Simulation summary

## BaCaGa₄O₈ (Imm2, No. 44)
HSE06 results
calculated band gap Eg: 4.89 eV

## BiGaSe₃ (Ama2, No. 40)
r²SCAN+D4 results
total magnetic moment per atom: 0.00 μB per atom

## Ta₁₃W₃ (Pm-3m, No. 221)
r²SCAN results
enthalpy of formation: -0.03 eV atom⁻¹

## LiNi₅Si₃ (P6₃/mcm, No. 193)
r²SCAN results
theoretical density: 6.56 g/cm³
energy relative to the most stable decomposition products: 60 meV/atom
energy of cohesion: 4.76 eV atom⁻¹
D(EF): 0.43 per eV per atom

## PrAsO4 (I41/a)
HSE06 results
enthalpy of formation: -2.43 eV atom⁻¹

## La₄SnI₅ (C2/m, No. 12)
r²SCAN+rVV10 results
total magnetic moment per atom: 0.00 μB per atom

## Zr₃SnO₈ (P-43m, No. 215)
DD-r²SCANH with spin-orbit coupling results
DD-r2SCANH minimum direct gap minus fundamental gap: 0.05 eV

## Co₂FeAl (Fm-3m, No. 225)
r²SCAN results
max. atomic moment: 2.93 Bohr magnetons
Js: 1.29 T
magnitude of the spin polarization at the Fermi level: 64 %
experimental value: saturation magnetisation 1.23 T (bulk); CoFe0.5Al0.5 (Pm-3m): ordered moment 2.68 μB (film, 10 nm, for Fe, 300 K, XMCD sum rules)

## Fe₂Al₃ (I4/mmm, No. 139)
r²SCAN results
mean energy for a set of vacant lattice sites: 0.77 eV

## Mo2Co (I4/mcm)
r²SCAN results
max. atomic moment: 0.77 Bohr magnetons
Js: 0.00 T
magnitude of the spin polarization at the Fermi level: 0.00 %
energy of the lowest non-ferromagnetic order relative to the ferromagnetic state: -12 meV per magnetic atom

## Ag₃Au₃In (P6₃/m, No. 176)
r²SCAN results
shear modulus of elasticity: 25 GPa
modulus of elasticity in tension: 71 GPa

## Ba4Ti3O10 (Fmm2), (010) surface
r²SCAN results
surface energy: 0.42 J m⁻²

## CsCl-type BaS
r²SCAN+rVV10 results
total magnetic moment per atom: 0.00 μB per atom

## Zr₆CO₂ (P-31m, No. 162)
r²SCAN results
theoretical density: 6.71 g/cm³
energy relative to the most stable decomposition products: 71 meV/atom
energy of cohesion: 6.79 eV atom⁻¹
D(EF): 0.82 per eV per atom

## NaSi₂N₃ (Cmc2₁, No. 36)
HSE06 results
calculated band gap Eg: 5.76 eV

## CsCl-type RhIn (Pm-3m, No. 221)
r²SCAN results
enthalpy of formation: -0.52 eV atom⁻¹

## MgIn₃Ru₄O₁₆ (P2, No. 3)
r²SCAN results
incompressibility: 176 GPa

## Ta2Pt3S8 (Pbam), (110) surface
r²SCAN+rVV10 results
electron affinity χ from a semilocal functional: 4.78 eV
semi-local DFT ionization potential (IP): 5.56 eV

## Mn₃Os₂Si₃ (P6₃/mcm, No. 193)
r²SCAN results
theoretical density: 9.46 g/cm³
energy relative to the most stable decomposition products: 151 meV/atom
energy of cohesion: 5.19 eV atom⁻¹
D(EF): 0.44 per eV per atom

## Er₂Zr₃Sn₄ (P6₃/mcm, No. 193), (10-12)-oriented surface
r²SCAN results
surface energy: 1.17 J m⁻²

## Bi₃SbSe₆ (P2₁/m, No. 11), (10-3)-oriented surface
r²SCAN+D4 results
surface energy: 0.26 J m⁻²

## BiCu₁₈Sc₁₇O₃₆ (P-3m1, No. 164)
r²SCANh results
volume per atom: 12.9 Å³ per atom

## omega-Zr (P6/mmm, No. 191), no spin
r²SCAN results
volume per atom: 23.1 Å³ per atom
experimental value: Zr (Im-3m): volume 23.72 Å³/atom (diffraction)

## CuHgTe₂ (I-42d, No. 122), neutral mercury-site vacancy (VHg), Hg-rich
r²SCAN+rVV10 results
formation enthalpy: 1.58 eV